Computed values

Compound, Space group, Case, experiment, Functional, Remark, Volume per atom [A^3/atom]
Hf2SnS4Se2, P-3m1, -, -, SevenNet-0+D3(BJ) (machine-learned potential), -, 22.8
Sr2AgO2I, #166, -, -, PBEsol, -, 24.2
Cd2SiO4, #139, -, -, r2SCAN, -, 10.5
LiAcFeH6, #156, under uniaxial strain of -0.5% in the [0001] direction, -, SevenNet-0 (machine-learned potential), -, 10.1
ordered Sn2CdS1.5Te1.5, #156, -, -, PET-OMat-S (machine-learned potential), -, 27.3
ScSnN, P-6m2, at 10 GPa, -, PBEsol, -, 15.4
ordered HfIrCoGa0.5Al0.5, #115, -, -, MACE-MPA-0 (machine-learned potential), -, 14.9
TaPtSe4, #10, P = 0.5 GPa, -, r2SCAN+D3(BJ), -, 22.4
BaAgAl2, #166, -, -, PET-OMat-S (machine-learned potential), -, 27.3
Ru9Ir, #187, -, -, r2SCAN, -, 13.6
ZrTiVN3, #156, -, -, r2SCAN, -, 10.1
C8H10P2, P21/c, at 4 GPa, -, rVV10, -, 8.7
AlGaSSe2, #9, -, -, r2SCAN, -, 24.3
Si, #12, -, "Si (Fd-3m): volume = 20.02 Å³/atom (298 K, diffraction)", Tersoff (force field), -, 21.1
TiPdGe, P-62m, +2.4% uniaxial strain along [0001], "unstrained TiPdGe (P-62m): volume = 15.52 Å³/atom (293 K, diffraction)", r2SCAN+SOC, -, 15.6
Li2RuO3, #71, -, -, r2SCAN, -, 8.7
LaNiCuSi2, #129, +1% isotropic strain within the (001) plane, -, SevenNet-0 (machine-learned potential), -, 16.8
MnCo5Ga4, #123, -, -, r2SCAN, doubtful: the cell isn't fully relaxed, 11.7
Hf2CN, #129, -, -, r2SCAN-L, -, 12.0
Gd2C, R-3m, -2% uniaxial strain along [0001], -, HSE06, -, 23.6
ordered Ta1.5Nb0.5O5, #8, -0.8% isotropic strain within the (001) plane, -, PET-OMat-S+D3(BJ) (machine-learned potential), -, 13.9
Ge4SiC3, #25, P = 8 GPa, -, r2SCAN+rVV10, -, 14.5
Heusler MnPd2Sn, -, -, volume = 16.25 Å³/atom (diffraction), MACE-MPA-0 (machine-learned potential), -, 16.5
bcc Ar, Im-3m, -, -, HSE06+D3, -, 43.4